Formula, Space group, System, Functional, Remark, Result, measured
half-Heusler ZrNiGe, -, carriers: holes, "a thermal average over PBEsol's bands (fitted to HSE06's, with spin-orbit coupling)", -, valence-band conductivity effective mass based on HSE06 bands 0.857 mₑ, -
Ru2IrZnSi2, P-3m1, -, "r2SCAN, intrinsic part, bands filled at 300 K", -, SHC for spin along the spin-current direction (r2SCAN) 17 ħ/e S/cm; spin Hall conductivity (r2SCAN) -12 ħ/e S/cm, -
SnTe, P213, -, HSEsol, -, average volume per atom 31.3 Å³/atom, SnTe (Fm-3m): volume = 31.55 Å³/atom (diffraction)
WBO4, Amm2, -, r2SCAN+U, -, heat of formation -2.21 eV/atom, -
Zr8Tc, R-3, -, r2SCAN, -, heat of formation -0.09 eV/atom, -
Li8InGa7Te16, P-4, -, r2SCAN+rVV10, -, average volume per atom 29.9 Å³/atom, -
BiOF2, P-1, -, HSE06+D3, -, magnetization M 0.00 μB/atom, -
Ga4SnTe9, P4, "temperature: 600, bands: hse06, carriers: electrons, doping: 19", strained cells' stresses (r2SCAN+rVV10), -, AMSET input longitudinal modulus 50 GPa, -
monoclinic Sr2SiO4, -, -, r2SCAN, -, D_calc 4.54 g/cm³; energy above the convex hull of competing phases -59 meV/atom; atomization energy per atom 6.08 eV/atom, Sr2SiO4 (phase not stated): density = 4.506 g/cm³
Al2O3, C2/m, -, r2SCAN, -, average volume per atom 9.9 Å³/atom, Al2O3 (R-3c): volume = 8.47 Å³/atom (diffraction)
MoB, I41/amd, -, r2SCAN, -, "r.m.s. velocity on the Fermi surface 6.32 10⁵ m/s; plasma frequency along the a axis 5.92 eV; ω_p,b 5.92 eV; ω_p (E ∥ c) 4.78 eV", -
CsLuGeO4, Pna21, -, r2SCANh, without LO-TO splitting, top zone-centre optical mode 907 1/cm, -
B1 ScSb, -, -, r2SCAN, -, modulus of rigidity 41 GPa; modulus of elasticity 103 GPa, -
Li3Nb7Pd2, P4/mmm, spin-orbit: if heavy, anisotropic Eliashberg theory in r2SCAN, -, "T_c (anisotropic Eliashberg, r2SCAN, any SOC correction included) 6.8 K", -
NaCaTiTaO6, P21, -, r2SCAN, -, heat of formation -3.16 eV/atom, -
GdCuO2, Pnma, -, r2SCAN, -, D_calc 7.27 g/cm³; energy above the convex hull of competing phases 32 meV/atom; atomization energy per atom 5.89 eV/atom, -